At the DFT (PBE) level, ZrGeO4 (P21/m) shows an average volume per atom of 12.1 Å³ per atom. Measurements on ZrGeO4 (I41/a) find a volume of 10.41 Å³/atom (diffraction).
At the DFT (PBEsol) level, B1 BaTe shows an average high-frequency dielectric constant of 6.311, a long-wavelength refractive index n_∞ averaged over polarisation directions of 2.512 and a signed birefringence (n_ε − n_ω) of 0.000. Experimentally, it has an electronic permittivity of 5.66 (rock-salt) and a refractive index of 2.52 (at 535 nm).
At the r2SCAN meta-GGA level, MoSi2-type Hf2Cu (+0.8% biaxial strain in the (001) plane) shows a lowest optical-branch frequency at the BZ center (negative for an imaginary mode) of 124.2 cm^-1.
At the PET-OMAD-S (machine-learned potential) level, CaY6Li (P-6m2) shows an elastic stiffness constant C44 of 13.41 GPa.
At the PBE+D3(BJ) level, TiVS4 (P-3m1) (on the lattice of TiSnS4) (remark: doubtful) shows a density of states within about 0.2 eV of the Fermi energy of 0.399 states/eV per atom and a spin polarization P close to the Fermi level of 80.11 %.
According to DFT (PBEsol), Ti2SO (Imm2) (-1% uniaxial strain along [100]) has an average volume per atom of 12.1 Å³ per atom.
At the r2SCAN meta-GGA level, 2H-WSe2 (P63/mmc) (+1.5% shear strain between [1-100] and [0001]) shows a m_h* (harmonic average over directions) of 0.774 mₑ. When WSe2 (1H monolayer, P63/mmc) is measured, the hole mass is 0.4 m_e (monolayer, doped, scanning SET compressibility).
At the rigid-ion Morse (force field) level, eskolaite (Cr2O3) shows an average volume per atom of 9.8 Å³ per atom. As measured, Cr2O3 (R-3c) has a volume of 9.64 Å³/atom (diffraction).
According to DFT (PBE), Ni2ZrTiO6 (R3) has a maximum local spin moment of 1.551 Bohr magnetons.
According to DFT (PBE), CoNiSi2 (Pmn21) (+3.38% shear strain between [001] and [010]) has a density of states within about 0.2 eV of the Fermi energy of 0.325 states/eV per atom.
According to DFT (PBEsol), Pb11Bi (Pmm2) (+1.6% uniaxial strain along [001]) (remark: doubtful: the k-mesh, or the interpolation on it, may be too coarse) has an energy relative to the unstrained structure of 1.400 meV atom⁻¹ and an applied uniaxial stress (σ > 0 for tension) of 0.926 GPa.
According to r2SCAN meta-GGA, LiCu3O2 (Pn-3m) has a calculated band gap of 0.00 eV.
According to DFT (PBE), Hf2ZrN2 (R-3m) (+1.2% biaxial strain in the (10-10) plane) has a lattice parameter a of 3.233 Å, a unit-cell edge length c of 23.68 Å, a density ρ of 10.96 g/cm³, a nearest-neighbor distance averaged over all atoms of 2.264 Å, a d_min(Zr–first shell) of 2.308 Å and a maximum distance from Zr to its first-shell neighbors of 2.325 Å.
At the PBE+D3 level, rock-salt ZnO (remark: doubtful: it includes the strain energy of another functional's geometry) shows a ΔE relative to the WZ phase of 134.6 meV atom⁻¹.
At the DFT (PBEsol) level, WCr2Si6 (C222) (+1% biaxial strain in the (001) plane) shows an energy relative to the unstrained structure of 3.231 meV atom⁻¹ and an average in-plane stress (tensile positive) of 4.236 GPa.
At the DFT (PBEsol) level, Pb2SnGe (P-4m2) shows a lowest optical-branch frequency at the BZ center (negative for an imaginary mode) of 20.50 cm^-1.
At the PET-OMat-S (machine-learned potential) level, ScAlO3 (R32) (-1.2% uniaxial strain along [0001]) shows an average volume per atom of 10.3 Å³ per atom. Measurements on unstrained ScAlO3 (Pnma) find a volume of 9.30 Å³/atom (diffraction).
At the DFT (PBEsol) level, SbAs (R3m) (+3% shear strain between [11-20] and [0001]) shows a lowest optical-branch frequency at the BZ center (negative for an imaginary mode) of 107.8 cm^-1.
According to DFT (PBEsol), TbAg2Ga (Fm-3m) (-1.6% uniaxial strain along [001]) has a density of states within about 0.2 eV of the Fermi energy of 1.987 states/eV per atom, an average Fermi velocity of 1.304 10⁵ m/s, a spin polarization P close to the Fermi level of -82.50 %, a maximum local spin moment of 5.760 Bohr magnetons, an energy relative to the unstrained structure of 0.434 meV atom⁻¹ and an applied uniaxial stress (σ > 0 for tension) of -0.437 GPa.
According to DFT (PBEsol), bcc Fe (Im-3m) has an average volume per atom of 10.9 Å³ per atom. Measurements on it find a volume of 11.64 Å³/atom (10 K, diffraction).
According to SevenNet-l3i5 (machine-learned potential), Mn2SSe (C222) (remark: doubtful) has a ΔE_f of -0.45 eV per atom.
According to DFT (PBEsol), TiCo2NiSi2 (Pmn21) has an average volume per atom of 11.8 Å³ per atom.
At the GFN1-xTB (tight binding) level, dhcp Cu shows an energy relative to fcc of 0.24 meV atom⁻¹.
At the PET-OMat-S (machine-learned potential) level, HfMoCN (R3m) shows an average volume per atom of 11.4 Å³ per atom.
At the HSE06 hybrid DFT level, K3NaCr2O8 (P-3m1) (-2% uniaxial strain along [0001]) shows a calculated minimum direct band gap of 4.291 eV.
At the DFT (PBEsol) level, BAl2AsSb2 (Cm) (remark: doubtful: the gap is so narrow that the bands may be inverted) shows an electron effective mass m* of 0.25 mₑ.
At the DFT (PBEsol) level, rutile GeO2 (P42/mnm) (+1% biaxial strain in the (001) plane) shows an energy relative to the unstrained structure of 1.956 meV atom⁻¹ and an average in-plane stress (tensile positive) of 3.584 GPa.
At the AM05+SOC level, β-Ti shows a density of states within about 0.2 eV of the Fermi energy of 2.172 states/eV per atom and an average Fermi velocity of 3.101 10⁵ m/s.
At the MS2 level, μ-Nb7Co6 shows a density of states within about 0.4 eV of the Fermi energy of 0.953 states/eV per atom.
According to r2SCAN+rVV10, Mg2TiSiO6 (R3) has an electron effective mass m* of 2.45 mₑ.
According to HSE06 hybrid DFT, TiO2 (P42/nmc) (at 7.5 GPa) has a calculated minimum direct band gap of 3.948 eV. Measurements on TiO2 (anatase, I41/amd) at ambient pressure find a smallest direct gap of 3.98 eV (experiment quoted from earlier work).
At the DFT (PBE) level, CdZn2Se3 (Cm) (Cm order) shows a density ρ of 5.196 g/cm³, a nearest-neighbor distance averaged over all atoms of 2.512 Å, a lattice parameter a of 7.208 Å, a b-axis length of 12.49 Å, a unit-cell edge length c of 7.223 Å and a conventional unit cell angle β of 109.4 degrees.